Measurements on CrO3 (Ama2) find an optical gap of 2.0 eV (crystalline).
Task: estimate the LDA result for CrO3 (space group Ama2).
Answer: calculated band gap 1.9 eV

In the lab, Cu3AsS4 (Pmn21) shows a band gap of 1.24 eV.
Task: estimate the optB86b-vdW result for enargite (Cu3AsS4).
Answer: calculated band gap 0.0 eV

Experimentally, unstrained AlH3 (R-3c) has an optical gap of 3.72 eV (powder, UV-vis diffuse reflectance absorption edge).
Task: estimate the HSE06@PBE result for γ-AlH3 (under uniaxial strain of -1% in the [100] direction).
Answer: calculated band gap 4.3 eV

Task: estimate the LDA result for BiPS4 (space group I-4) (constrained to the InPS4 lattice).
Answer: calculated band gap 0.3 eV

Task: estimate the r2SCAN result for CsKH6HfO6 (space group R3).
Answer: calculated band gap 5.5 eV

Task: estimate the rSCAN result for thortveitite-type V2Cd2O7 (-1.2% isotropic strain within the (001) plane).
Answer: calculated band gap 2.8 eV

Task: estimate the PBE result for Ta2NaKO6 (space group P4/mmm) (-1.2% isotropic strain within the (110) plane).
Answer: calculated band gap 2.2 eV

Task: estimate the LDA+U result for AlAuO2 (space group P3m1).
Answer: calculated band gap 0.0 eV

Task: estimate the HSE06 result for ScGa2AlO6 (space group R3).
Answer: calculated band gap 5.9 eV

Task: estimate the PBE result for In3ScN4 (space group Pm-3m) (ε = +2.4% along [111], all other strain components zero).
Answer: calculated band gap 0.0 eV

Q: What does WC give for MoAsF (space group R3m) (under uniaxial strain of +2.25% in the [1-100] direction)?
A: The calculated band gap is 1.0 eV.

Task: estimate the HSEsol result for AlBiPAs (space group P3m1).
Answer: calculated band gap 0.0 eV

Q: What does PBEsol give for Tl6AgAu (space group R-3m)?
A: The calculated band gap is 0.0 eV.

Task: estimate the HSE06@PBE result for AlGaN2 (space group P3m1) (+1.5% isotropic strain within the (0001) plane).
Answer: calculated band gap 4.0 eV

Q: What does SCAN give for B3 MgS?
A: The calculated band gap is 4.2 eV.

Q: What does HSE06@PBE give for AlGaInP3 (space group Imm2) (+1% isotropic strain within the (001) plane)?
A: The calculated band gap is 2.2 eV.

Task: estimate the HSE06@PBE result for Li4Cl3Br (space group Cmmm) (-3% uniaxial strain along [100], other dimensions held).
Answer: calculated band gap 6.8 eV

Q: What does HSE06 give for B4P2AsSb (space group Cm)?
A: The calculated band gap is 1.2 eV.

Q: What does PBEsol give for HfCrN2 (space group P-6) (on the lattice of HfMoN2)?
A: The calculated band gap is 0.0 eV.

In experiments on AlLaO3 (perovskite, R-3c), the band gap is 5.6 eV.
Q: What does RPBE+D3 give for cubic AlLaO3 (space group Pm-3m)?
A: The calculated band gap is 3.6 eV.

Task: estimate the LDA result for V3Ta5N8 (space group Fmm2) (+1.12% [001]/[100] shear strain).
Answer: calculated band gap 0.0 eV

Task: estimate the LDA result for In3GaSe4 (space group P3m1) (+2.4% uniaxial strain along [1-100], other dimensions held) (remark: doubtful: the gap is so narrow that the bands may be crossed or inverted).
Answer: calculated band gap 0.0 eV

Task: estimate the PBE0@PBE result for BiY3O4Se2 (space group Amm2) (+1% isotropic strain within the (010) plane) (remark: doubtful: the k-points may have missed a band edge, or a crossing of bands).
Answer: calculated band gap 3.3 eV

Experiment gives unstrained InS (orthorhombic, Pnnm) a band gap of 1.9 eV.
Q: What does HSE06 give for InS (space group C2/m) (+3% isotropic strain within the (010) plane)?
A: The calculated band gap is 1.2 eV.